Simulation summary

At the LDA level, Ga₃AlAs₄ in P3m1 (external pressure of 1 GPa) shows a cell volume per atom of 22 Å³ per atom.
At the PBE level, TiMoRu₂ in P4/mmm (+3% uniaxial strain parallel to [001]) shows a cell volume per atom of 15 Å³ per atom.
According to SevenNet-l3i5 (machine-learned potential), AuCuCd₂Pb₂ in F222 has a cell volume per atom of 24 Å³ per atom.
According to MACE-MPA-0 (machine-learned potential), Ga₃PAs₂ in Cm (-1% uniaxial strain parallel to [010]) has a cell volume per atom of 23 Å³ per atom.
At the PET-OMat-S+D3(BJ) (machine-learned potential) level, TaNb2VO10 in Pm shows a cell volume per atom of 14 Å³ per atom.
At the LDA level, NbWS₄ in P3̄m1 shows a cell volume per atom of 18 Å³ per atom.
At the PBE+D3(BJ) level, B₂NP in C2/m (external pressure of 1 GPa) shows a cell volume per atom of 12 Å³ per atom.
At the PBE level, CsRbLi₄Cl₆ in C2/m (+1% (001) biaxial strain) shows a cell volume per atom of 25 Å³ per atom.
According to CHGNet 0.3.0 (machine-learned potential), La2FeScO6 in R-3 (remark: not the ground state) has a cell volume per atom of 13 Å³ per atom.
At the SevenNet-0 (machine-learned potential) level, O3-LiNiO₂ (+2.4% (0001) biaxial strain) shows a cell volume per atom of 9 Å³ per atom.
According to TPSS, AuInSeTe in P3m1 (external pressure of 4 GPa) has a cell volume per atom of 29 Å³ per atom.
According to LDA, Be₃CdO₄ in Pm has a cell volume per atom of 9 Å³ per atom.
When PrOBr (P4/nmm) is measured, the volume is 20.59 Å³/atom (293 K, diffraction). According to PBEsol, PrOBr in P4/nmm has a cell volume per atom of 21 Å³ per atom.
At the PET-OMat-S (machine-learned potential) level, GeSiO₄ in P4̄2₁m (-1.2% (100) biaxial strain) shows a cell volume per atom of 9 Å³ per atom.
At the PBE level, RuRh in Pm3̄m shows a cell volume per atom of 14 Å³ per atom.
At the PBE level, SnWO5 in I4mm (at 10 GPa) shows a cell volume per atom of 17 Å³ per atom.
According to r2SCAN, LiMgPdHg in F4̄3m has a cell volume per atom of 17 Å³ per atom.
At the r2SCAN level, MgZn₃O₄ in Pm shows a cell volume per atom of 12 Å³ per atom.
At the r2SCAN level, HfTiN in Cmmm (-1.5% uniaxial strain parallel to [100]) shows a cell volume per atom of 14 Å³ per atom.
At the PBEsol level, CdMnSe₂ in R3m (remark: not the ground state) shows a cell volume per atom of 27 Å³ per atom.
According to GFN1-xTB (tight binding), InGaAl₄P₆ in C222 (-1.5% uniaxial strain parallel to [010]) has a cell volume per atom of 22 Å³ per atom.
According to GFN1-xTB (tight binding), NbSi₄C₃Ge₂ in P3m1 (external pressure of 12 GPa) has a cell volume per atom of 13 Å³ per atom.
According to PBE, LuAg₂In in Fm3̄m has a cell volume per atom of 21 Å³ per atom.
When unstrained AuCu3 (Pm-3m) is measured, the volume is 13.08 Å³/atom (diffraction). At the r2SCAN level, L12 AuCu3 in Pm-3m (+0.8% biaxial strain in the (001) plane) shows a cell volume per atom of 13 Å³ per atom.
According to GFN1-xTB (tight binding), GeSi₃ in P2/m (-0.5% uniaxial strain parallel to [100]) has a cell volume per atom of 22 Å³ per atom.
According to MACE-MPA-0 (machine-learned potential), TaGeSi in P3212 (-1% biaxial strain in the (11-20) plane) has a cell volume per atom of 15 Å³ per atom.
According to PET-OMat-S (machine-learned potential), Ta₅Cr₃Al₂C₆ in P3m1 (-1.5% (0001) biaxial strain) has a cell volume per atom of 12 Å³ per atom.
At the PBE level, RuNi in R3̄m (-0.8% (0001) biaxial strain) shows a cell volume per atom of 12 Å³ per atom.
According to PBE, Cd2HgS3 in P3m1 (+2% biaxial strain in the (0001) plane) has a cell volume per atom of 27 Å³ per atom.
According to PET-OMat-S (machine-learned potential), AuCrSe₂ in P3̄m1 has a cell volume per atom of 20 Å³ per atom.
At the PBE+D3(BJ) level, Hf₂ZrSe₃Te₃ in Cm shows a cell volume per atom of 27 Å³ per atom.
At the PBE level, CdSiN₂ in P6̄m2 shows a cell volume per atom of 13 Å³ per atom.